DFT results

orthorhombic MnNbS$_4$ (Amm2) / rev-vdW-DF2 / a-axis length 11.75 Å / lattice parameter b 3.292 Å / c 5.590 Å / crystallographic density D$_x$ 4.240 g/cm^3 / mean nearest-neighbour distance 2.384 Å / d$_{min}$(Nb–first shell) 2.457 Å
tetragonal Co$_9$PtNi$_2$ (P4/mmm), (001) in-plane biaxial strain of +3% / PBEsol / a-axis length 3.625 Å / c 10.09 Å / crystallographic density D$_x$ 10.56 g/cm^3 / mean nearest-neighbour distance 2.452 Å / d$_{min}$(Ni–first shell) 2.433 Å / d$_{max}$ from Ni to its first coordination shell 2.563 Å
tetragonal V$_2$RuB$_2$ (P4/mnc) / PBE / a-axis length 5.675 Å / c 6.298 Å
trigonal NbSiC$_2$ (P3m1) / PBEsol / a-axis length 3.207 Å / c 16.36 Å / crystallographic density D$_x$ 4.958 g/cm^3 / mean nearest-neighbour distance 1.956 Å
tetragonal Co$_2$HfSi$_2$ (I4/mmm), 16 GPa / PBE / a-axis length 3.644 Å / c 9.432 Å / crystallographic density D$_x$ 9.350 g/cm^3 / mean nearest-neighbour distance 2.320 Å / d$_{min}$(Hf–first shell) 2.814 Å / d$_{max}$ from Hf to its first coordination shell 2.980 Å
InGa2Al3N6 (Cm), +2.4% biaxial strain in the (010) plane / PBE / a-axis length 12.21 Å / lattice parameter b 3.180 Å / c 7.843 Å / crystallographic density D$_x$ 4.734 g/cm^3 / mean nearest-neighbour distance 1.952 Å / d$_{min}$(Ga–first shell) 1.963 Å
tetragonal PbCd$_2$F$_6$ (I4/mmm), (001) in-plane biaxial strain of +1.5% / PBE / a-axis length 4.021 Å / c 16.95 Å / crystallographic density D$_x$ 6.615 g/cm^3 / mean nearest-neighbour distance 2.430 Å / d$_{min}$(Pb–first shell) 2.546 Å / d$_{max}$ from Pb to its first coordination shell 2.546 Å
molybdenum rhenium sulfide Mo3ReS8 (Imm2), -0.75% axial strain in the [100] direction / PBE+D3(BJ) / a-axis length 3.110 Å / lattice parameter b 24.14 Å / c 5.461 Å / crystallographic density D$_x$ 5.918 g/cm^3 / mean nearest-neighbour distance 2.390 Å / d$_{min}$(Mo–first shell) 2.393 Å
Li3Co2NiO6 (C2/m), -0.8% biaxial strain in the (001) plane / PBEsol / a-axis length 12.38 Å / lattice parameter b 2.786 Å / c 5.676 Å / crystallographic density D$_x$ 5.099 g/cm^3 / mean nearest-neighbour distance 1.927 Å / d$_{min}$(Li–first shell) 1.991 Å
SnSiO4 (Cmmm) / r2SCAN / a-axis length 6.254 Å / lattice parameter b 6.426 Å / c 2.950 Å / crystallographic density D$_x$ 5.904 g/cm^3 / mean nearest-neighbour distance 1.834 Å
Cd7S3Se2Te2 (Imm2), +0.5% biaxial strain in the (010) plane / PBE / a-axis length 4.409 Å / lattice parameter b 30.66 Å / c 6.204 Å / crystallographic density D$_x$ 5.132 g/cm^3 / mean nearest-neighbour distance 2.643 Å / d$_{min}$(S–first shell) 2.574 Å
ordered InSe0.125S0.125Te0.75 (Cmm2), +1.5% axial strain in the [010] direction / PBE / a-axis length 7.119 Å / lattice parameter b 12.26 Å / c 12.05 Å / crystallographic density D$_x$ 5.666 g/cm^3 / mean nearest-neighbour distance 2.929 Å / d$_{min}$(Te–first shell) 2.854 Å
hexagonal In$_2$GaAlO$_6$ (P$\bar{6}$m2), 8 GPa / LDA / a-axis length 3.221 Å / c 11.71 Å / crystallographic density D$_x$ 6.662 g/cm^3 / mean nearest-neighbour distance 1.920 Å / d$_{min}$(Ga–first shell) 1.860 Å / d$_{max}$ from Ga to its first coordination shell 1.924 Å
rhombohedral PdNi (R$\bar{3}$m) / PBEsol / a-axis length 2.652 Å / c 12.52 Å / crystallographic density D$_x$ 10.79 g/cm^3 / mean nearest-neighbour distance 2.588 Å
hexagonal Bi$_2$GaInS$_6$ (P$\bar{6}$m2), uniaxially strained by -3% along [0001] / PBEsol / a-axis length 4.302 Å / c 15.09 Å / crystallographic density D$_x$ 5.459 g/cm^3 / mean nearest-neighbour distance 2.522 Å / d$_{min}$(In–first shell) 2.484 Å / d$_{max}$ from In to its first coordination shell 2.576 Å
orthorhombic FeCoPtNi (Pmm2), uniaxially strained by -1.6% along [010] / PBEsol / a-axis length 2.625 Å / lattice parameter b 3.450 Å / c 5.257 Å / crystallographic density D$_x$ 12.85 g/cm^3 / mean nearest-neighbour distance 2.496 Å / d$_{min}$(Fe–first shell) 2.486 Å
tetragonal NaLaMo$_2$O$_8$ (I$\bar{4}$), 4 GPa / PBEsol / a-axis length 5.243 Å / c 11.26 Å / crystallographic density D$_x$ 5.168 g/cm^3 / mean nearest-neighbour distance 1.886 Å / average Na-site bond length (8 nearest neighbors) 2.463 Å [lab value: NaLaMo2O8 (scheelite, I41/a) at ambient pressure: density = 4.79 g/cm³ (single crystal)]
orthorhombic NaMnAsO$_4$ (Pnma) / PBE (remark: not the ground state) / a-axis length 10.90 Å / lattice parameter b 6.478 Å / c 5.233 Å / crystallographic density D$_x$ 3.896 g/cm^3 / mean nearest-neighbour distance 1.866 Å [lab value: a = 10.853, b = 6.383, c = 5.157 Å (diffraction, on the paper's own axes)]
rhombohedral AgCrS$_2$ (R3m), (0001) in-plane biaxial strain of -4.5% / PBEsol / a-axis length 3.318 Å / c 20.73 Å / crystallographic density D$_x$ 5.643 g/cm^3 / mean nearest-neighbour distance 2.347 Å / d$_{min}$(S–first shell) 2.316 Å / d$_{max}$ from S to its first coordination shell 2.651 Å [lab value: unstrained AgCrS2 (R3m): a = 3.488, c = 20.414 Å (4 K, diffraction)]
trigonal Sn$_4$SiGe$_3$ (P3m1), (0001) in-plane biaxial strain of +1.5% / PBEsol / a-axis length 4.360 Å / c 13.95 Å / crystallographic density D$_x$ 5.214 g/cm^3 / mean nearest-neighbour distance 2.637 Å / d$_{min}$(Sn–first shell) 2.596 Å / d$_{max}$ from Sn to its first coordination shell 2.666 Å
GdRh2Ni8Si2 (P4/nmm) / PBE+U / a-axis length 8.321 Å / c 4.822 Å
nitratine (NaNO$_3$), 1.5 GPa / PBE / a-axis length 5.113 Å / c 16.48 Å / crystallographic density D$_x$ 2.269 g/cm^3 / mean nearest-neighbour distance 1.492 Å / d$_{min}$(N–first shell) 1.266 Å / d$_{max}$ from N to its first coordination shell 1.266 Å [lab value: NaNO3 (R-3c) at ambient pressure: density = 2.26 g/cm³ (293 to 298 K); NaNO3 (soda niter (calcite type), R-3c) at ambient pressure: a = 5.07, c = 16.829 Å (298 K, X-ray diffraction)]
hexagonal Pd$_6$Ge$_2$Si (P$\bar{6}$2m), (0001) in-plane biaxial strain of +1.2% / PBE / a-axis length 6.778 Å / c 3.426 Å / crystallographic density D$_x$ 9.890 g/cm^3 / mean nearest-neighbour distance 2.537 Å / d$_{min}$(Si–first shell) 2.454 Å / d$_{max}$ from Si to its first coordination shell 2.642 Å
monoclinic Ge$_2$SSe$_3$ (C2), (001) in-plane biaxial strain of +1.2% / r2SCAN / a-axis length 8.419 Å / lattice parameter b 9.522 Å / c 8.225 Å / crystallographic density D$_x$ 4.174 g/cm^3 / mean nearest-neighbour distance 2.317 Å / d$_{min}$(Se–first shell) 2.367 Å
tetragonal HfZrSi$_2$O$_8$ (I$\bar{4}$m2), (001) in-plane biaxial strain of -1.5% / PBEsol / a-axis length 6.491 Å / c 6.034 Å / crystallographic density D$_x$ 5.929 g/cm^3 / mean nearest-neighbour distance 1.703 Å / d$_{min}$(Si–first shell) 1.626 Å / d$_{max}$ from Si to its first coordination shell 1.628 Å
rhombohedral Ru$_4$GeSi$_3$ (R3), uniaxially strained by -2.4% along [0001] / r2SCAN / a-axis length 6.724 Å / c 8.094 Å / crystallographic density D$_x$ 8.821 g/cm^3 / mean nearest-neighbour distance 2.393 Å / d$_{min}$(Si–first shell) 2.393 Å / d$_{max}$ from Si to its first coordination shell 2.968 Å
GeS (R3m), -2% uniaxial strain along [0001] / PBEsol / a-axis length 3.778 Å / c 9.282 Å / crystallographic density D$_x$ 4.546 g/cm^3 / mean nearest-neighbour distance 2.573 Å / d$_{min}$(Ge–first shell) 2.573 Å / mean transverse strain ε$_{trans}$ 0.457 % [lab value: unstrained GeS (amorphous): density = 3.31 g/cm³ (freshly precipitated powder)]
tetragonal Ba$_2$BiTaO$_6$ (P4/mmm) / PBE / a-axis length 4.321 Å / c 8.697 Å / crystallographic density D$_x$ 7.779 g/cm^3 / mean nearest-neighbour distance 2.271 Å / d$_{min}$(O–first shell) 1.936 Å / d$_{max}$ from O to its first coordination shell 2.160 Å
stannite Cu$_2$CdSnS$_4$ (I$\bar{4}$2m) / r2SCAN / a-axis length 5.585 Å / c 10.88 Å / crystallographic density D$_x$ 4.759 g/cm^3 / mean nearest-neighbour distance 2.357 Å [lab value: a = 5.586, c = 10.83 Å (298 K), density = 4.766 g/cm³ (tetragonal, X-ray density)]
monoclinic IrPt$_7$Si$_8$ (Pm) / r2SCAN / a-axis length 5.567 Å / lattice parameter b 7.196 Å / c 5.971 Å / crystallographic density D$_x$ 12.37 g/cm^3 / mean nearest-neighbour distance 2.414 Å / lattice parameter β (conventional cell) 90.22 degrees
monoclinic Y$_2$Mn$_2$AlB$_2$ (C2/c) / PBE / a-axis length 16.11 Å / lattice parameter b 5.809 Å / c 9.824 Å / lattice parameter β (conventional cell) 116.2 degrees
tetragonal KFe$_2$As$_2$ (I4/mmm) / PBEsol / a-axis length 3.688 Å / c 13.86 Å / crystallographic density D$_x$ 5.296 g/cm^3 / mean nearest-neighbour distance 2.513 Å / d$_{min}$(K–first shell) 3.334 Å / d$_{max}$ from K to its first coordination shell 3.925 Å [lab value: a = 3.825, c = 13.785 Å (1.7 K, neutron powder diffraction)]